Simulation summary

| Formula | Symmetry | Method | Average volume per atom [Å^3/atom] | expt. |
|---|---|---|---|---|
| Mo3Zn2O8 | R3m | r²SCAN | 11.6 | Mo3Zn2O8 (P63mc): volume = 10.94 Å³/atom (diffraction) |
| PI3 (phosphorus triiodide) | P31m | rev-vdW-DF2 | 43.9 | - |
| CaSnTe2 | P4/mmm | r²SCAN+rVV10 | 32.0 | - |
| CoK3O4 | I-43m | r²SCAN+U | 17.0 | - |
| BiPbAg2Rb4 | Amm2 | r²SCAN+rVV10 | 38.9 | - |
| AcBr2Cl | Cmcm | r²SCAN+rVV10 | 31.5 | - |
| Cu3LiS8 | R-3 | r²SCAN | 16.4 | - |
| Nb3Ta2 | I4/mmm | r²SCAN | 18.0 | - |
| Li2HfC3N6 | R-3c | r²SCAN | 11.5 | - |
| ZnCu2Ba | R-3m | GGA-PBEsol | 21.5 | - |
| Lu2Rh3Ge | R-3m | r²SCAN | 17.0 | - |
| ThCoSi | I41md | GGA-PBEsol | 18.6 | - |
| ThNaH4 | P4/mmm | r²SCAN | 13.4 | - |
| RhGaO3 | R-3 | r²SCAN | 10.2 | - |
| La7Lu | P63/mmc | r²SCAN+rVV10 | 35.0 | - |
| GaZnNi2 | Fm-3m | r²SCAN | 11.7 | - |
| V3Sc2Si4 | P4_12_12 | r²SCAN | 14.8 | - |
| Hg2Ca2Sr | I4/mmm | GGA-PBEsol | 30.3 | - |
| ZnCu4Ca | P-6m2 | r²SCAN | 15.2 | - |
| BiBr3 (bismuth bromide) | Cmcm | r²SCAN+D4 | 30.1 | BiBr3 (C2/m): volume = 36.37 Å³/atom (diffraction) |
| AlMo2Sc2C2N | P6_3/mmc | GGA-PBEsol | 12.2 | - |
| Cd2CsAs2 | I4/mmm | r²SCAN | 29.8 | - |
| BaP2TeO8 | C2 | r²SCAN | 14.2 | - |
| ZnNa2Te2 | C2/m | r²SCAN+rVV10 | 35.5 | - |
| Li4BH4Cl3 | P31c | GGA-PBEsol | 13.8 | - |
| Cd2YLu | Fm-3m | r²SCAN | 25.1 | - |
| B2O3 (boron trioxide) | I-43d | r²SCAN | 7.4 | B2O3 (P3121): volume = 9.05 Å³/atom (diffraction) |
| FeLi2IO6 | R-3 | r²SCANh | 9.9 | - |
| NaClO2 | C2/c | r²SCAN+rVV10 | 14.2 | - |
| HfKSe2 | P6_3/mmc | r²SCAN | 25.0 | - |
| Ra2BiAcO6 | Fm-3m | r²SCAN+rVV10 | 18.2 | - |
| RaNa3 | P6_3/mmc | r²SCAN | 49.2 | - |